Simulation summary

1. LiCaSb [Pnma, #62]: r²SCAN+rVV10 total magnetic moment per atom 0.00 Bohr magnetons per atom
2. CsDyZnO3 [Cmcm]: r2SCAN meta-GGA electronic dielectric constant used for the polaron calculation 3.45
3. Nb₅Pt₃ [P6₃/mcm, #193]: r2SCAN meta-GGA ρ_calc 12.47 g/cm3, energy relative to competing phases 142 meV/atom, E_coh 6.59 eV atom⁻¹, D(EF) 0.84 per eV per atom
4. BaInAlTe4 [I222]: r2SCAN meta-GGA shear modulus G 14 GPa, Young modulus 36 GPa
5. YMg₂Pt [Cmcm, #63], (112) face: r2SCAN meta-GGA WF 3.70 eV
6. CuCd₂GaSe₄ [I4̄2m, #121], Oᵢ: r²SCAN+rVV10, against HSE06's band edges donor energy level below the bottom of the conduction band 1.14 eV, defect acceptor level above the valence band edge 1.02 eV, distance of the deepest charge transition level from the closer band edge 0.34 eV
7. La₃Pt₄In₇ [C2/m, #12], (112) face: r2SCAN meta-GGA WF 3.84 eV
8. ZnCN₂ [R3̄m, #166]: r²SCAN+rVV10 formation enthalpy -0.14 eV atom⁻¹
9. Ca3Ga2O6 [P21/c]: DFT (PBEsol) formation enthalpy -2.51 eV atom⁻¹
10. MoRu2 [Cmcm], (311) surface: r2SCAN meta-GGA γ_surf 2.81 J m-2
11. Pb4MnSn11Te16 [Cm]: r²SCAN+rVV10 shear modulus G 23 GPa, Young modulus 56 GPa
12. ZnAlSbTe [R3m, #160]: r²SCAN+rVV10 for the defects, against the other code's G0W0 band edges p-type doping limit above the G0W0 VBM 0.52 eV, E_CBM(G0W0) − EF at the n-type doping limit 0.51 eV
13. PbBiO(AsO4) [C2/m], (310) surface: r2SCAN meta-GGA γ_surf 0.45 J m-2
14. CuFeO₃ [R3̄, #148]: r²SCAN+U+rVV10 formation enthalpy -1.11 eV atom⁻¹
15. ZnScGaO₄ [C2/m, #12]: r²SCAN+rVV10 formation enthalpy -2.64 eV atom⁻¹
16. zinc-blende GeSi: derived from HSE06, and from the study of doping limits (r²SCAN, against HSE06's band edges) doping-limit window width 3.28 eV
17. Cd2ZnS3 [Cc]: DD-RSH-CAM with spin-orbit coupling calculated Eg 3.03 eV
18. kanonaite (MnAlSiO₅): r²SCAN+U maximum on-site magnetic moment 3.26 Bohr magnetons, net magnetization 0.00 T, energy change from FM to the most stable non-FM ordering -53 meV per magnetic atom
19. InN, Nᵢ: r2SCAN meta-GGA binding energy of an extra nitrogen atom to the host lattice -3.23 eV, excess volume of the cell with one added N atom over the pristine cell 18.2 Å^3, net cell magnetic moment change ΔM for one added N atom 2.02 Bohr magnetons
20. Sn₃GeO₅ [P2₁, #4], Zn_Ge: r²SCAN, against HSE06's band edges distance of the deepest charge transition level from the closer band edge 0.50 eV
21. MnFeGa [P6₃/mmc, #194]: the study of a magnetic slab (r²SCAN) increase in the most magnetic element's local moment at the surface 0.29 Bohr magnetons
22. Ca2ZnGe2O7 [P-421m]: r2SCAN meta-GGA formation enthalpy -2.36 eV atom⁻¹
23. NdNi₄Al [Cmmm, #65]: r2SCAN meta-GGA ρ_calc 7.84 g/cm3, energy relative to competing phases -26 meV/atom, D(EF) 0.44 per eV per atom
24. Sc3Te2S [Immm]: r2SCAN meta-GGA formation enthalpy -1.53 eV atom⁻¹
25. delafossite CuAlO₂ [R3̄m, #166]: B3LYP average volume per atom 10.2 Å³ per atom; vs expt.: volume 10.04 Å³/atom (diffraction)
26. Mg₂Ga₂Se₃S₂ [P3̄m1, #164]: HSE06 hybrid DFT calculated Eg^dir 1.59 eV
27. Sc₁₂Co₆In [Im3̄, #204], (321) face: r2SCAN meta-GGA γ_surf 1.49 J m-2
28. Sr₇PbAl₁₆Si₁₆O₆₄ [P3̄, #147]: r2SCAN meta-GGA average volume per atom 13.7 Å³ per atom
29. LuBiO4 [P4/nbm]: B3LYP calculated Eg^dir 2.43 eV, ρ_calc 9.51 g/cm3, energy relative to competing phases 58 meV/atom
30. Sr₂Au₃Ge₅ [Ibam, #72], (101) face: r2SCAN meta-GGA WF 3.92 eV
31. KBaFeO₃ [Cmce, #64]: r²SCAN+U maximum on-site magnetic moment 3.65 Bohr magnetons, net magnetization 0.00 T, energy change from FM to the most stable non-FM ordering -157 meV per magnetic atom
32. tetragonal rutile SnO₂, start: r²SCAN: GW (G0W0 from r²SCAN) calculated Eg 3.31 eV; vs expt.: band gap 3.54 eV